When elpasolite Cs2LiYCl6 [Fm-3m] is calculated with AM05, the computed band-gap energy is 4.95 eV. Measurements on it find a band gap of 7.5 eV (estimate from optical spectroscopy).
When an isolated sheet of Ga₂MnS₄ (+1.5% biaxial strain in its plane) is calculated with PBE (remark: doubtful), the work function Φ is 5.66 eV.
When alpha-PbO2-type SnO₂ [#60] is calculated with LDA, the cell volume per atom is 11.9 Å³ per atom. In the lab, SnO2 (P42/mnm) shows a volume of 11.92 Å³/atom (diffraction).
When hcp Ta [P63/mmc] is calculated with PBE, the lowest optical-branch frequency at the BZ center (negative for an imaginary mode) is -63.50 cm-1.
We ran Stillinger-Weber (force field) on cubic HgTe [#216] and found that its VRH shear modulus G is 14.42 GPa, its aggregate Young's modulus Y (VRH) is 38.86 GPa, its single-crystal elastic constant C11 is 56.64 GPa, its single-crystal elastic constant C12 is 35.13 GPa, its single-crystal elastic constant C44 is 17.55 GPa and its ν_VRH is 0.347. Experiment gives it a shear modulus of 14.6 GPa (290 K, Hill average from single-crystal stiffnesses), a Young's modulus of 39.4 GPa (290 K, Hill average from single-crystal stiffnesses), a C11 of 53.6 GPa (cubic), a C12 of 38.1 GPa (zincblende, 290 K), a C44 of 21.1 GPa (single crystal) and a Poisson's ratio of 0.35 (290 K, Hill average from single-crystal stiffnesses).
When WMoS4 [Pmma] is calculated with LDA, the computed band-gap energy is 0.70 eV. Measurements on WMoS4 (alloy, P63/mmc) find a band gap of 1.4 eV (photoluminescence at ambient conditions).
We ran PBEsol on SrNbO3 [Pm-3m] (on the lattice of SrFeO3) and found that its vL (polycrystal) is 8.896 km s⁻¹, its transverse wave speed cT in a polycrystalline solid is 4.285 km s⁻¹ and its θD^el is 646.1 K.
We ran PBEsol on trigonal VTaCN [#156] (+3% biaxial strain in the (10-10) plane) and found that its cell volume per atom is 10.3 Å³ per atom.
When an isolated sheet of GeSnSe₄ is calculated with r2SCAN, the conduction band minimum below the vacuum level is 5.64 eV.
When Fe2PdNi9 [Cmmm] is calculated with MACE-MPA-0 (machine-learned potential), the lowest optical-branch frequency at the BZ center (negative for an imaginary mode) is 101.8 cm-1.
When rhombohedral ZrAl₂MgO₆ [#155] (at 1.5 GPa) is calculated with PBE, the volume strain εV is -0.793 %.
We ran LDA on Li2TaNbO6 [R3] (R3 order with 60% unlike pairs) and found that its computed band-gap energy is 2.28 eV.
When LuInTa2O8 [P2] (+1.5% biaxial strain in the (001) plane) is calculated with PET-OMat-S+D3(BJ) (machine-learned potential), the cell volume per atom is 12.6 Å³ per atom.
We ran PBEsol on trigonal GeSi₂ [#164] (-2.4% biaxial strain in the (0001) plane) and found that its length of lattice vector a is 3.808 Å, its lattice constant c is 9.663 Å, its theoretical density is 3.526 g/cm3, its ⟨dNN⟩ is 2.353 Å, its shortest Ge–X distance (X in the first shell) is 2.383 Å and its distance from Ge to its farthest first-shell neighbor is 2.397 Å.
When tetragonal CdKAs [#129] (on the lattice of KMnAs) is calculated with PBE, the computed minimum vertical band gap is 0.267 eV.
When rhombohedral Al₂B₃N₅ [#160] (+1.5% uniaxial strain along [0001]) is calculated with PBEsol, the harmonic average of the effective mass of holes over crystal directions is 0.980 mₑ, the strain-induced change in total energy is 3.739 meV atom⁻¹ and the uniaxial tensile stress (negative in compression) is 10.56 GPa.
We ran WC on bct Sn [#139] and found that its DOS near EF (about ±0.2 eV) is 0.537 states/eV per atom, its Fermi-surface average of vF is 14.94 10⁵ m/s, its VRH shear modulus G is 13.94 GPa, its aggregate Young's modulus Y (VRH) is 38.47 GPa, its single-crystal elastic constant C11 is 62.21 GPa and its single-crystal elastic constant C12 is 47.58 GPa. Experimentally, Sn (I41/amd) has a Young's modulus of 44.3 GPa (tensile). Experimentally, Sn (tetragonal, I41/amd) has a shear modulus of 20.4 GPa (polycrystal).
We ran PBEsol on rhombohedral AlGaAsSb [#160] and found that its formation energy per atom is -0.23 eV/atom.
When zinc-blende ZnSe [F-43m] is calculated with PBE0, the computed minimum vertical band gap is 3.165 eV. Experiment gives it a band gap of 2.67 eV (cubic, 300 K).
When trigonal Mo₂Nb₃ZrN₆ [#156] (-1.2% biaxial strain in the (0001) plane) is calculated with PBE, the (0001) out-of-plane strain is 0.570 %.
When rhombohedral K₂AlBZrO₆ [#160] is calculated with GW (G₀W₀@PBE), the computed band-gap energy is 5.26 eV.
When hexagonal Bi₃Ni₄Sb [#187] is calculated with PBE, the cell volume per atom is 19.7 Å³ per atom.
We ran MACE-MPA-0 (machine-learned potential) on rhombohedral SnSi₆C₄Ge₃ [#160] and found that its bulk modulus K is 95 GPa.
We ran AM05 on rhombohedral Na₃AgO₂ [#166] and found that its formation energy per atom is -0.88 eV/atom.
We ran PET-MAD-S 1.6 (machine-learned potential) on monoclinic Mo₂VSc [#10] and found that its VRH shear modulus G is 61.61 GPa, its aggregate Young's modulus Y (VRH) is 164.2 GPa, its ν_VRH is 0.333, its vL (polycrystal) is 5.766 km s⁻¹, its transverse wave speed cT in a polycrystalline solid is 2.889 km s⁻¹ and its θD^el is 381.4 K.
When monoclinic GaInAg₇Au [#6] is calculated with vdW-DF-C09, the computed band-gap energy is 0.00 eV.
When Ru3Ti [Immm] is calculated with PBE, the cell volume per atom is 14.3 Å³ per atom.
When tetragonal TaInCa₂O₆ [#123] is calculated with rev-vdW-DF2 (remark: doubtful: it includes the strain energy of another functional's geometry), the formation energy per atom is -2.70 eV/atom.
When tetragonal NbBiSr₂O₆ [#123] is calculated with SevenNet-0 (machine-learned potential), the formation energy per atom is -2.27 eV/atom.
We ran HSE06@PBE on a sheet of Sn2PNCl2 and found that its computed minimum vertical band gap is 1.483 eV.
We ran PBEsol on tetragonal Cu₂LuSi₂ [#139] and found that its DOS near EF (about ±0.2 eV) is 0.200 states/eV per atom, its directionally averaged bare plasma frequency is 4.853 eV, its ωp (basal plane) is 4.975 eV, its Drude plasma energy ħω_p along the c axis is 4.597 eV, its mean ρ0 × λ over crystal directions is 17.02 10⁻¹⁶ Ω m² and its basal-plane ρλ is 17.37 10⁻¹⁶ Ω m².
When ZnMnSe2 [R3m] is calculated with PBE, the maximum local spin moment is 4.217 μB.